Simulation summary

MACE-MPA-0 (machine-learned potential) gives Mg6SeTe5 (Cmmm) (+2.4% biaxial strain in the (001) plane, other dimensions held) (remark: without LO-TO splitting) a maximum zone-center phonon frequency (no LO-TO splitting) of 169 1/cm. GGA-PBE predicts that HfTi3O8 (Cmmm) (-1% uniaxial strain along [100]) has a reciprocal of the direction-averaged inverse hole effective mass of 2.442 m_0, an E(ε) − E(0) of 1.416 meV atom⁻¹ and a uniaxial stress (+ tensile, − compressive) of -3.740 GPa. MEAM (force field) gives orthorhombic Co₃Pd (Imm2) (uniaxial strain ∥ [100]: -3%, transverse dimensions constant) an E(ε) − E(0) of 14.65 meV atom⁻¹ and a uniaxial stress (+ tensile, − compressive) of -13.25 GPa. PET-OMat-S (machine-learned potential) gives tetragonal WO₂Se (P4/mmm) a Hill shear modulus of 87.73 GPa, a Young's modulus (Voigt–Reuss–Hill average) of 220.3 GPa, a C11 of 473.2 GPa, a C12 of 31.63 GPa, a C13 of 19.88 GPa and a C33 of 297.4 GPa. GGA-PBE gives Y2STe2 (P-6m2) (remark: without LO-TO splitting) a maximum zone-center phonon frequency (no LO-TO splitting) of 320 1/cm. DFT-LDA gives half-Heusler LiMgP (uniaxial strain ∥ [110]: +1%, transverse dimensions constant) an E(ε) − E(0) of 0.600 meV atom⁻¹ and a uniaxial stress (+ tensile, − compressive) of 1.174 GPa. GGA-PBEsol gives monoclinic Ga₄Al₄As₇Sb (Pm) a V/N of 23.5 Å^3/atom. PET-OMat-S (machine-learned potential) gives Sc4InAlN6 (C2/m) (-2% uniaxial strain along [001]) a V/N of 11.2 Å^3/atom. PBE+D3(BJ) gives GeSiO4 (Cmmm) (-2% uniaxial strain along [001]) an E(ε) − E(0) of 5.693 meV atom⁻¹ and a uniaxial stress (+ tensile, − compressive) of -10.41 GPa. GGA-PBE predicts that TiSiC2 (P3m1) has a computed band gap of 1.14 eV. r²SCAN gives Pb4C3Ge (Amm2) (-1% biaxial strain in the (010) plane) a longest center-to-vertex distance in the C coordination polyhedron of 2.477 Å and a strain along the (010) plane normal of 0.741 %. DFT-LDA predicts that monoclinic ZrTiCl₈ (P2) (+1.5% isotropic strain within the (001) plane) has an electron effective mass of 4.34 m_0. MACE-MPA-0 (machine-learned potential) gives monoclinic GeSi₃ (Cm) (-1% [001] uniaxial strain) a V/N of 22.4 Å^3/atom. GGA-PBE gives orthorhombic HfZrAl (Ima2) a computed band gap of 0.00 eV. SevenNet-0 (machine-learned potential) predicts that tetragonal BaCuOF (P4/nmm) has a lowest optical phonon frequency at Γ (imaginary shown as negative) of -147.9 1/cm. PBE+U gives tetragonal Mn₂TeO₆ (P4₂/mnm) a cell length a of 4.782 Å and a c-axis length of 9.011 Å. In experiments on it, a = 4.608, c = 9.114 Å (trirutile, powder, X-ray diffraction). GGA-PBE predicts that hcp Ni (P63/mmc) has a B0 of 195 GPa. In the lab, Ni (fcc, Fm-3m) shows a bulk modulus of 177.3 GPa. GGA-PBE predicts that Mg4GeSiO8 (I-4) has a V/N of 12.1 Å^3/atom. DFT-LDA predicts that monoclinic HfZrBr₄Cl₄ (P2) has a computed band gap of 2.79 eV. GGA-PBEsol gives galena (lead sulfide) (Fm3̄m) a V/N of 25.6 Å^3/atom. When PbS (Fm-3m) is measured, the volume is 25.98 Å³/atom (200 K, diffraction). DFT-LDA predicts that tetragonal Fe₂Co₂Pt₃ (I4mm) (remark: doubtful: it includes the strain energy of another functional's geometry) has a formation energy from the elements of -0.02 eV/atom. GGA-PBEsol gives orthorhombic Zn₅S₃SeTe (C222₁) a formation energy from the elements of -0.68 eV/atom. GGA-PBE predicts that an ultrathin sheet of TaSnSSe₃ has a D(E) averaged from about 0.2 eV below to about 0.2 eV above EF of 0.396 states/eV per atom. r²SCAN predicts that cubic lithium (Li) (Im3̄m) has a C44 of 10.68 GPa and a polycrystalline Poisson's ratio ν (Hill average) of 0.354. As measured, it has a C44 of 8.8 GPa (A2, single crystal, 298 K, adiabatic) and a Poisson's ratio of 0.359 (bcc). GFN1-xTB (tight binding) predicts that orthorhombic CoNi₃Si₈ (Pmmm) ((001) biaxial strain, ε∥ = +2%, ε⊥ = 0) has an E(ε) − E(0) of 8.147 meV atom⁻¹ and a mean in-plane stress (negative in compression) of 4.207 GPa. GW (G0W0 from PBE) predicts that tetragonal lithium zinc phosphate (LiZnPO₄) (I4̄) has a computed lowest direct band-gap energy E_dir of 8.001 eV. SCAN gives triclinic La₃Y₃TaNbO₁₄ (P1) (-0.8% isotropic strain within the (001) plane) a reciprocal of the direction-averaged inverse hole effective mass of 1.876 m_0. GGA-PBEsol predicts that orthorhombic In₃GaPSb₂As (Pmm2) (-3% [001] uniaxial strain) has an E(ε) − E(0) of 3.906 meV atom⁻¹ and a uniaxial stress (+ tensile, − compressive) of -1.316 GPa. GGA-PBE gives HfN (F-43m) (+1.2% biaxial strain in the (001) plane) a V/N of 14.8 Å^3/atom. As measured, unstrained HfN (Fm-3m) has a volume of 11.53 Å³/atom (diffraction). GGA-PBEsol predicts that nisbite (nickel diantimonide) (+1.6% isotropic strain within the (010) plane) has a V/N of 21.1 Å^3/atom. Measurements on unstrained NiSb2 (Pnnm) find a volume of 20.95 Å³/atom (diffraction). DFT-LDA gives rhombohedral Hf₂ZrTi₂N₅ (R3m) (-0.75% isotropic strain within the (0001) plane) a V/N of 10.3 Å^3/atom. r²SCAN predicts that trigonal Pt₂SSe₃ (P3m1) (+2.4% [112̄0] uniaxial strain) (remark: doubtful) has a D(E) averaged from about 0.2 eV below to about 0.2 eV above EF of 0.158 states/eV per atom.